formula & symmetry & system & method & result & experiment \\
\hline
In4Al2N5P & P3m1 & - & DFT (r2SCAN) & lattice constant a 3.518 Å; unit cell dimension c 17.19 Å; calculated density 5.534 g cm⁻³; mean nearest-neighbour distance 2.064 Å & - \\
Cu$_{2}$Hf & P6/mmm & +1.5% (0001) biaxial strain & DFT (r2SCAN) & lattice constant a 4.288 Å; unit cell dimension c 2.828 Å; calculated density 11.27 g cm⁻³; mean nearest-neighbour distance 2.593 Å; shortest Cu–X distance (X in the first shell) 2.475 Å; distance from Cu to its farthest first-shell neighbor 2.475 Å & - \\
WMoRuPt & Pmmm & - & DFT (r2SCAN) & lattice constant a 3.896 Å; lattice parameter b 3.903 Å; unit cell dimension c 3.927 Å; calculated density 16.02 g cm⁻³; mean nearest-neighbour distance 2.757 Å & - \\
Cu$_{2}$SiS$_{3}$ & Cmc2$_{1}$ & uniaxial [100] strain of +2% & DFT (r2SCAN) & lattice constant a 11.13 Å; lattice parameter b 6.303 Å; unit cell dimension c 6.022 Å; calculated density 3.952 g cm⁻³; mean nearest-neighbour distance 2.176 Å; shortest Si–X distance (X in the first shell) 2.104 Å & Cu2SiS3 (high-temperature form, Cmc21): a = 3.684, c = 6.004 Å (298 K, on the paper's own axes); unstrained Cu2SiS3 (high-temperature form, Cmc21): density 3.81 g/cm³ \\
ordered W$_{0.75}$Mo$_{0.25}$Se$_{2}$ & P$\bar{6}$m2 & -1.2% (0001) biaxial strain & r2SCAN+rVV10 & lattice constant a 3.261 Å; unit cell dimension c 26.42 Å; calculated density 8.728 g cm⁻³; mean nearest-neighbour distance 2.522 Å; shortest Se–X distance (X in the first shell) 2.519 Å; distance from Se to its farthest first-shell neighbor 2.523 Å & - \\
Ti$_{2}$LaKO$_{6}$ & P4/mmm & - & hybrid DFT (HSE06) & lattice constant a 3.892 Å; unit cell dimension c 7.806 Å; calculated density 5.192 g cm⁻³; mean nearest-neighbour distance 2.093 Å & - \\
ordered TlGaS$_{1.5}$Te$_{0.5}$ & P3m1 & - & r2SCAN+D3(BJ) & lattice constant a 3.902 Å; unit cell dimension c 16.29 Å; calculated density 5.970 g cm⁻³; mean nearest-neighbour distance 2.552 Å; shortest Ga–X distance (X in the first shell) 2.432 Å; distance from Ga to its farthest first-shell neighbor 2.625 Å & - \\
NaCl-type InSe & - & - & DFT (r2SCAN) & lattice constant a 5.863 Å; calculated density 6.387 g cm⁻³; mean nearest-neighbour distance 2.932 Å; shortest In–X distance (X in the first shell) 2.932 Å; distance from In to its farthest first-shell neighbor 2.932 Å & InSe (phase not stated): density 5.55 g/cm³ \\
Al$_{3}$GaBAs$_{5}$ & R3m & +1.5% (0001) biaxial strain & hybrid DFT (HSE06) & lattice constant a 3.956 Å; unit cell dimension c 47.85 Å; calculated density 4.118 g cm⁻³; mean nearest-neighbour distance 2.358 Å; shortest As–X distance (X in the first shell) 2.072 Å; distance from As to its farthest first-shell neighbor 2.469 Å & - \\
NaICl$_{2}$ & C2/c & -1% (001) biaxial strain & hybrid DFT (HSE06) & lattice constant a 14.97 Å; lattice parameter b 4.266 Å; unit cell dimension c 8.181 Å; calculated density 2.893 g cm⁻³; mean nearest-neighbour distance 2.613 Å; shortest Na–X distance (X in the first shell) 2.781 Å & - \\
Y3GaSe2 & Immm & +2% biaxial strain in the (001) plane & DFT (r2SCAN) & lattice constant a 4.095 Å; lattice parameter b 5.936 Å; unit cell dimension c 12.49 Å; calculated density 5.408 g cm⁻³; mean nearest-neighbour distance 2.911 Å; shortest Se–X distance (X in the first shell) 2.930 Å & - \\
Ga$_{2}$Ti$_{6}$C & P4/mmm & - & DFT (r2SCAN) & lattice constant a 4.128 Å; unit cell dimension c 7.973 Å; calculated density 5.360 g cm⁻³; mean nearest-neighbour distance 2.412 Å & - \\
Cs2Li3At5 & C2/m & +3.6% biaxial strain in the (100) plane & hybrid DFT (HSE06) & lattice constant a 16.81 Å; lattice parameter b 5.038 Å; unit cell dimension c 11.73 Å; calculated density 4.960 g cm⁻³; mean nearest-neighbour distance 3.106 Å; shortest At–X distance (X in the first shell) 2.813 Å & - \\
SiGe & C2/m & at 2 GPa & DFT (r2SCAN) & lattice constant a 12.91 Å; lattice parameter b 3.897 Å; unit cell dimension c 6.740 Å; calculated density 4.006 g cm⁻³; mean nearest-neighbour distance 2.359 Å; ⟨d⟩ from the Si site to its 4 NNs 2.367 Å & - \\
InAl2P3 & Imm2 & at 2 GPa & DFT (r2SCAN) & lattice constant a 3.933 Å; lattice parameter b 11.80 Å; unit cell dimension c 5.570 Å; calculated density 3.362 g cm⁻³; mean nearest-neighbour distance 2.374 Å; shortest Al–X distance (X in the first shell) 2.343 Å & - \\
AgPdIn2Bi2 & F222 & - & DFT (r2SCAN) & lattice constant a 5.798 Å; lattice parameter b 9.863 Å; unit cell dimension c 9.913 Å; calculated density 10.10 g cm⁻³; mean nearest-neighbour distance 2.965 Å & - \\
RhRuCa$_{2}$N$_{2}$ & Pmmm & - & DFT (r2SCAN) & lattice constant a 3.766 Å; lattice parameter b 3.745 Å; unit cell dimension c 6.719 Å; calculated density 5.469 g cm⁻³; mean nearest-neighbour distance 2.092 Å; mean interatomic distance between ruthenium and its 2 nearest neighbouring atoms 1.883 Å & - \\
ordered Cd$_{0.4}$Zn$_{0.6}$O & I$\bar{4}$m2 & - & DFT (r2SCAN) & lattice constant a 3.334 Å; unit cell dimension c 24.14 Å; calculated density 6.199 g cm⁻³; mean nearest-neighbour distance 2.022 Å & - \\
ordered Ba$_{0.5}$Ca$_{0.5}$AuAg & P$\bar{3}$m1 & - & DFT (r2SCAN) & lattice constant a 4.788 Å; unit cell dimension c 7.770 Å; calculated density 8.472 g cm⁻³; mean nearest-neighbour distance 2.967 Å; shortest Ba–X distance (X in the first shell) 3.578 Å; distance from Ba to its farthest first-shell neighbor 3.885 Å & - \\
B$_{4}$P$_{2}$AsSb & P$\bar{4}$m2 & - & DFT (r2SCAN) & lattice constant a 3.368 Å; unit cell dimension c 9.603 Å; calculated density 4.601 g cm⁻³; mean nearest-neighbour distance 2.036 Å & - \\
Sc$_{2}$S & P6$_{3}$mc & - & DFT (r2SCAN) & lattice constant a 3.542 Å; unit cell dimension c 11.43 Å; calculated density 3.261 g cm⁻³; mean nearest-neighbour distance 2.551 Å & - \\
NbLiO$_{2}$ & P6$_{3}$/mmc & - & DFT (r2SCAN) & lattice constant a 2.903 Å; unit cell dimension c 10.44 Å; calculated density 5.748 g cm⁻³; mean nearest-neighbour distance 2.118 Å; shortest Nb–X distance (X in the first shell) 2.136 Å; distance from Nb to its farthest first-shell neighbor 2.136 Å & a = 2.921, c = 10.459 Å (diffraction) \\
ZrMoS3Te & P3m1 & at 4 GPa & r2SCAN+D3(BJ) & lattice constant a 3.293 Å; unit cell dimension c 12.62 Å; calculated density 5.758 g cm⁻³; mean nearest-neighbour distance 2.532 Å; ⟨d⟩ from the Zr site to its 3 NNs 2.465 Å & - \\
Al$_{2}$InSb$_{3}$ & Imm2 & - & DFT (r2SCAN) & lattice constant a 4.453 Å; lattice parameter b 13.35 Å; unit cell dimension c 6.298 Å; calculated density 4.736 g cm⁻³; mean nearest-neighbour distance 2.695 Å & - \\